CdSn2ZnO4 (space group Pmm2) | r2SCAN meta-GGA (remark: doubtful: it includes the strain energy of another functional's geometry) | ΔE_f -1.3 eV per atom
Co3NiGeSi3 (space group R3) | GGA-PBE | density of electronic states g(E) within roughly 0.2 eV on either side of the Fermi level 0.393 states/eV per atom
ordered Sn0.2Ge0.1Si0.7 (space group R3m) | GGA-PBEsol | density of electronic states g(E) within roughly 0.2 eV on either side of the Fermi level 0.093 states/eV per atom
PtPd2NiSi2 (space group P-4m2), (100) in-plane biaxial strain of -0.75% | GGA-PBEsol | calculated VBM–CBM gap 0.0 eV
ordered AlAs0.5Sb0.5 (space group R3m), shear strain of +1.2% between the [0001] and [1-100] directions | GGA-PBEsol (remark: without LO-TO splitting) | maximum zone-center phonon frequency (no LO-TO splitting) 356 cm^-1
lonsdaleite (C) (space group P63/mmc), -4.5% biaxial strain in the (10-10) plane | AIREBO (force field) | average volume per atom 5 Å^3/atom [measured: unstrained C (P63/mmc): volume 5.56 Å³/atom (diffraction)]
InGa3N3As (space group P3m1), +2.4% uniaxial strain along [0001] | PET-OMAD-S (machine-learned potential) | strain energy E_s 5.219 meV/atom | longitudinal stress in uniaxial tension (+) or compression (−) 4.557 GPa
InHF (space group F-43m) | GGA-PBE | density of electronic states g(E) within roughly 0.2 eV on either side of the Fermi level 0.562 states/eV per atom | Fermi-surface average of v_F 3.234 10⁵ m/s